Experimentally, unstrained BaTiO3 (R3m) has a volume of 12.84 Å³/atom (diffraction). Within PET-OMAD-S (machine-learned potential), rhombohedral barium titanate (+1.5% (0001) biaxial strain) is found to have a volume of 13.1 Å³/atom.

Within PET-MAD-S 1.6 (machine-learned potential), WMoO6 in Pmm2, orthorhombic (at 5 gigapascals) is found to have a volume of 13.5 Å³/atom.

Within PBEsol, RbLuPI in R3m, rhombohedral (at 4 gigapascals) is found to have a volume of 28.5 Å³/atom.

Within PET-OMat-S (machine-learned potential), ThCr2Si2-type BaCo2As2 is found to have a volume of 20.0 Å³/atom.

NbVSi2 in Pmmm, orthorhombic was studied in PET-OMat-S (machine-learned potential), where its volume equals 14.6 Å³/atom.

In3AlNSb3 in Pmm2, orthorhombic (-1% (001) biaxial strain) was studied in PBE, where its volume equals 28.6 Å³/atom.

Within PBEsol, La3MnBr3 in Pm-3m, cubic (NM calculation) is found to have a volume of 29.6 Å³/atom.

Within PET-OMat-S (machine-learned potential), GeSiO4 in P-421m, tetragonal (at 2.5 gigapascals) is found to have a volume of 8.8 Å³/atom.

Within MACE-MPA-0 (machine-learned potential), L11 PtAg is found to have a volume of 16.4 Å³/atom.

Measurements on BAsO4 (I-4) find a volume of 11.26 Å³/atom (diffraction). cristobalite-type boron arsenate was studied in PET-OMat-S (machine-learned potential), where its volume equals 12.0 Å³/atom.

Nb2RuCu in P4/mmm, tetragonal was studied in PBEsol, where its volume equals 15.1 Å³/atom.

TaNbN2 in Cm, monoclinic was studied in PBE, where its volume equals 11.0 Å³/atom.

Rb4AsF in R-3m, rhombohedral was studied in SevenNet-0 (machine-learned potential), where its volume equals 34.4 Å³/atom.

Measurements on unstrained Cu2S (P43212) find a volume of 15.02 Å³/atom (diffraction). copper(I) sulfide in Pn-3m, cubic (-1.5% (001) biaxial strain) was studied in MACE-MPA-0 (machine-learned potential), where its volume equals 20.3 Å³/atom.

In the lab, CaH2 (Pnma) shows a volume of 12.23 Å³/atom (293 K, diffraction). Within PET-OMat-S (machine-learned potential), cotunnite-type CaH2 in Pnma is found to have a volume of 11.9 Å³/atom.

Within PBE+U, PtMn3O7 in P21/m, monoclinic is found to have a volume of 11.3 Å³/atom.

Mg2ZrO4 in Imma, orthorhombic was studied in rigid-ion Morse (force field), where its volume equals 12.0 Å³/atom.

Within SevenNet-l3i5 (machine-learned potential), ScBN2 in C2/m, monoclinic (-2.4% (001) biaxial strain) is found to have a volume of 9.4 Å³/atom.

In experiments on VF2 (P42/mnm), the volume is 12.44 Å³/atom (diffraction). Within PBE, VF2 in P42/mnm is found to have a volume of 12.8 Å³/atom.

Within BLYP, zinc-blende tin carbide is found to have a volume of 17.8 Å³/atom.

When unstrained RbOs2O6 (Fd-3m) is measured, the volume is 14.37 Å³/atom (300 K, diffraction). Within PET-MAD-S 1.6 (machine-learned potential), RbOs2O6 β-pyrochlore (-3% axial strain in the [001] direction) is found to have a volume of 14.2 Å³/atom.

Within PBEsol, Hf2Zr2Si3Ge in Pm, monoclinic (+1.2% (001) biaxial strain) is found to have a volume of 17.4 Å³/atom.

Co3Pt2Si10 in I4/mmm, tetragonal (-1% (100) biaxial strain) was studied in PBEsol, where its volume equals 13.6 Å³/atom.

Mg3Ti2O7 in Cmc21, orthorhombic was studied in rigid-ion Morse (force field), where its volume equals 10.3 Å³/atom.